Compound & Symmetry & System & Functional & Remark & Result & measured \\
\hline
C$_6$H$_2$Br$_2$N$_2$O & #19 & under 1 GPa & HSE06+D3(BJ) & - & calculated VBM–CBM gap 2.67 eV & - \\
Ag$_6$Ge$_2$O$_7$ & #4 & under uniaxial strain of -1% in the [001] direction & DFT-PBEsol & - & average volume per atom 14.3 Å^3/atom & unstrained Ag6Ge2O7 (P21): volume = 14.50 Å³/atom (diffraction) \\
Lu$_3$O$_8$ & #189 & - & DFT-r2SCAN & - & average volume per atom 14.1 Å^3/atom & - \\
Au$_3$InSb$_2$ & #63 & - & DFT-r2SCAN & - & average volume per atom 23.3 Å^3/atom & - \\
SnAu$_2$H$_8$ & #2 & under uniaxial strain of +1.6% in the [100] direction & r2SCAN-L & doubtful: the average over energy may be far from the value at the Fermi level itself, and can even change the other way & electronic DOS in a window of about ±0.4 eV centered on the Fermi energy 0.036 states/eV per atom & - \\
Na$_2$YBiTe$_4$ & #10 & - & DFT-PBEsol & doubtful & m$_h$* (harmonic average over directions) 0.355 m_e & - \\
HfZrPtTe$_6$ & #8 & - & r2SCAN+rVV10 & - & density 7.653 g/cm^3; average nearest-neighbor distance 2.759 angstrom; unit-cell edge length a 15.37 angstrom; b lattice parameter 3.988 angstrom; cell length c 9.161 angstrom; lattice parameter β (conventional cell) 108.1 deg & - \\
C$_2$N$_2$Te$_3$ & #62 & biaxial ε$_∥$ = +2.4%, (100) plane & rVV10 & doubtful & m$_h$* (harmonic average over directions) 1.436 m_e & - \\
MnS$_2$ & #42 & - & HSE06+D3(BJ) & - & largest single-site spin moment (m$_{max}$) 3.712 Bohr magnetons & MnS2 (pyrite, Pa-3): ordered moment = 5 μB (for Mn) \\
Ba$_2$AgSbO$_6$ & #87 & - & DFT-PBEsol & - & average volume per atom 14.4 Å^3/atom & - \\
SbI$_3$ & #12 & at the lattice parameters of RuI$_3$ & rVV10 & - & bulk modulus B$_0$ 56 GPa & - \\
RuAl$_5$ & #164 & - & DFT-HSE06 & - & electronic DOS in a window of about ±0.2 eV centered on the Fermi energy 0.319 states/eV per atom & - \\